First-principles data

compound & symmetry & system & functional & volume [Å³/atom] & lab value \\
\hline
antifluorite Mg$_2$C & - & - & r2SCAN+D4 & 13.2 & - \\
LaYCo$_2$ & Amm2 & - & HSE & 23.9 & - \\
VMo$_2$CrO$_6$ & R3 & P = 2 GPa & r²SCAN & 9.7 & - \\
Lu$_2$In$_2$S & R$\bar{3}$m & - & SevenNet-l3i5 (machine-learned potential) & 24.3 & - \\
Ga$_3$AlAs$_2$Sb$_2$ & Pmm2 & biaxially strained by +0.8% in the (100) plane & GGA-PBEsol & 25.9 & - \\
Ca$_2$LaS$_3$ & P$\bar{3}$m1 & - & PET-OMat-S (machine-learned potential) & 24.0 & - \\
CaIn$_2$O$_4$ & Fd$\bar{3}$m & biaxially strained by -3.6% in the (001) plane & GGA-PBEsol & 13.9 & - \\
BaMgSi & Pnma & - & r²SCAN & 27.8 & BaMgSi (P4/nmm): volume = 27.88 Å³/atom (diffraction) \\